First-principles data

LaNi2Rh3H6 in P3m1 by DFT (r2SCAN) => mean atomic volume 9.5 A^3/atom
YThH4 in #123 by DFT (r2SCAN) => net magnetic moment μ 0.00 Bohr magnetons per atom
BaRh2P2 in #139, element: Rh by r2SCAN, with a core hole => site-averaged rhodium 3d5/2 XPS binding energy calculated with a core hole 307.84 eV, range of Rh 3d5/2 core-level binding energies across sites 0.00 eV
AlB2P3O12 in #5 by DFT (r2SCAN) => mean atomic volume 11.8 A^3/atom
CsCu3S3 in #189 by r2SCAN+rVV10, from the optical spectrum => intraband plasma energy ħω_p 3.50 eV
SrYS2 in #166 by DFT (r2SCAN) => heat of formation -2.35 eV/atom
RbTlPb2F6 in #38 by DFT (r2SCAN) => heat of formation -2.46 eV/atom
magnesium germanium nitride (MgGeN2) in #26 by evGW0 => calculated electronic band gap 4.12 eV; vs expt.: MgGeN2 (Pna21): band gap = 4.28 eV (film, optical transmittance)
CaSb2Se2S2 in #166 by r2SCAN+rVV10, averaged at 300 K => average hole effective mass 0.48 mₑ
Cs3Ag2Pb2Cl9 in Cmce by DFT (r2SCAN) => mean atomic volume 33.1 A^3/atom
NaBaPb3 in #107 by DFT (r2SCAN) => net magnetic moment μ 0.00 Bohr magnetons per atom
CaPbO3 in Cmcm, temperature: 300 by Boltzmann equation in PET-MAD (on a structure that the potential relaxed and DFT didn't) => mean phonon thermal conductivity κph at 300 K from the Peierls-Boltzmann equation with a learned interatomic potential 6.40 W/(m·K), maximum directional lattice thermal conductivity κ_lat at T = 300 K (BTE with MLIP force constants) 9.70 W/(m·K), LTC in the most thermally resistive direction at 300 K from the phonon Boltzmann equation with MLIP force constants 3.60 W/(m·K), lattice thermal conductivity anisotropy ratio κ_max/κ_min at 300 K (BTE, machine-learned potential) 2.71, average isotopically pure lattice thermal conductivity at 300 K (BTE, machine-learning potential) 6.40 W/(m·K), average phonon broadening relative to mode frequency at 300 K from the BTE with a machine-learning force field 2.7 %